First-principles data

At the DFT (PBE) level, intermetallic Nb3Al8 [No. 12] shows a density of states within about 0.4 eV of the Fermi energy of 0.426 states/eV per atom.
At the PET-OMat-S (machine-learned potential) level, a 2D form of ordered Sn0.5Si0.5S0.5Te0.75Se0.75 shows a heat of formation of -0.20 eV/atom.
When ZrO2 (P21/c) is measured, the smallest direct gap is 5.3 eV (monoclinic, electron energy loss spectroscopy). At the DFT (PBEsol) level, monoclinic zirconium oxide [No. 14] shows a calculated direct gap Eg,dir of 3.629 eV.
According to PBE+D3(BJ), WPI [No. 186] has an incompressibility of 76 GPa.
At the DFT-LDA level, intermetallic CoFe2 [No. 65] shows a unit-cell parameter a of 3.914 angstrom, a lattice parameter b of 11.76 angstrom, a lattice constant c of 2.766 angstrom, a volumetric mass density of 8.901 g/cm³, a mean nearest-neighbor separation of 2.396 angstrom and a minimum distance between any two atoms of 2.396 angstrom.
At the GFN1-xTB (tight binding) level, a neutral Se vacancy (next to 2 Mo and 1 W) in NbW2MoSe8 [Pmm2] (24-atom cell) shows a density of states within about 0.4 eV of the Fermi energy of 0.377 states/eV per atom.
According to MACE-MPA-0 (machine-learned potential), intermetallic AuCu3Sn4 [No. 164] has an incompressibility of 71 GPa.
At the rev-vdW-DF2 level, zirconium tantalum carbide (ZrTa2C3) [No. 59] (remark: doubtful) shows a density of states within about 0.4 eV of the Fermi energy of 0.285 states/eV per atom.